monoclinic ordered In₀.₅Ga₀.₅S₀.₇₅Se₀.₂₅ [Cm, No. 8], 2D slab, 1L | r²SCAN+D3(BJ) (remark: doubtful) | ionization energy 6.48 eV
A15 Mo3Si [Pm-3n], Au substituting for Mo, 1 in 24 | DFT-r2SCAN | lattice constant a 4.897 Å | mean distance from the doped site to its 14 nearest neighbours 2.875 Å | change in volume per atom 0.745 %
rhombohedral BiAlS₂ [R3̄m, No. 166] | HISS | calculated band gap 0.00 eV
Zr3NiCu2Al3 [P-62m] | EAM (force field) | bulk modulus 119 GPa
Rh4Pt [I4/m], (110) surface, 8.5 Å film | DFT-HSE06 | work function 4.66 eV
orthorhombic ordered W₀.₅Mo₀.₅Te₂ [Pmn2₁, No. 31], arsenic dopant on a tellurium site (As_Te) (site 1 of 4), 6.25% As-doped | r²SCAN+D3(BJ) | lattice constant a 3.501 Å | lattice constant b 6.311 Å | lattice constant c 13.83 Å | mean distance from the doped site to its 3 nearest neighbours 2.574 Å | change in volume per atom -1.891 %
(112̄0) rhombohedral AuBa₂N surface [R3m, No. 160], 7.9 Å thick | DFT-HSE06 | calculated band gap 1.38 eV
(100) tetragonal Ga₂ZnMgBa surface [I4̄m2, No. 119], 9.1 Å thick | DFT (LDA) | density of states within about 0.2 eV of the Fermi level 0.571 states/eV per atom
(001) scheelite NbCeO₄ surface, 5.6 Å thick | PBEsol+SOC | net magnetic moment 0.16 μB/atom
Y2Ag2Te3Se [P-3m1] | DFT-HSE06 | formation energy -1.19 eV/atom
monoclinic ordered KTe₀.₅S₁.₅ [P2₁/c, No. 14], selenium dopant on a tellurium site (Se_Te), 1 of 4 replaced | DFT-HSE06 | calculated widest gap near the Fermi level 3.250 eV | calculated gap between filled and empty levels 3.250 eV
(101̄0) trigonal Ca₂SrO₃ surface [P3̄m1, No. 164], 9.0 Å thick | HLE17 | electron affinity 2.53 eV
trigonal Al₄Ga₁₂AsN₁₃P₂ [P3m1, No. 156], long dopant–dopant distance | DFT-HSE06 | density of states within about 0.4 eV of the Fermi level 0.027 states/eV per atom
Zr2Si [I4/mcm], Nb substituting for Si, 1 in 8 | DFT-PBEsol | substitution energy 3.54 eV
tetragonal PbSn₃Ni₈Yb₄ [P4/mmm, No. 123] | DFT-HSE06 | formation energy -0.11 eV/atom
(101) tetragonal TiHf₂Si₂ surface [P4/mbm, No. 127], 11.3 Å thick | DFT-r2SCAN | work function 3.75 eV
AlZr₃C₂ MAX phase, cadmium dopant on a zirconium site (Cd_Zr) (6-fold site), 1 of 18 replaced | vdW-DF3-opt1 (remark: doubtful: it includes the strain energy of another functional's geometry) | substitution energy 5.88 eV
orthorhombic Ti₃B₃N [Cmcm, No. 63] | r²SCAN+D3(BJ)-ATM | formation energy -1.33 eV/atom
tetragonal PdRb₂Br₄Cl₂ [I4/mmm, No. 139], neutral chlorine-site vacancy (V_Cl), 36-site supercell | HSE06+SOC | calculated widest gap near the Fermi level 1.282 eV | calculated gap between filled and empty levels 1.282 eV | net spin moment of the cell 0.987 μB | largest spin moment on one atom 0.507 μB | largest orbital moment on one atom, in size 0.014 μB
(010) monoclinic ordered Mg₀.₅Cd₀.₂₅Zn₀.₂₅Se surface [Cm, No. 8], 6.3 Å thick | HISS (remark: doubtful: it includes the strain energy of another functional's geometry) | surface energy 0.43 J/m2
tetragonal Ni₂ScB₂C [I4/mmm, No. 139] | DFT-PBEsol | volume 9.9 Å³/atom
NiCo₂W, thin film exposing the (100) face, t_film ≈ 9 Å, surface ∥ parent {110}_tet, Fe replacing the outermost Co | DFT-r2SCAN | calculated band gap 0.00 eV
orthorhombic ordered Cd₀.₅Zn₀.₅S₀.₅Se₀.₅ [Pmm2, No. 25] | PBEsol+U | calculated widest gap near the Fermi level 1.050 eV | calculated gap between filled and empty levels 1.050 eV; vs experiment: Cd0.5Zn0.5S0.5Se0.5 (wurtzite, P63mc): band gap 2.45 eV (film, 300 K, optical transmission)
monoclinic WNbTe₄ [Cm, No. 8] | r²SCAN+rVV10 | formation energy -0.30 eV/atom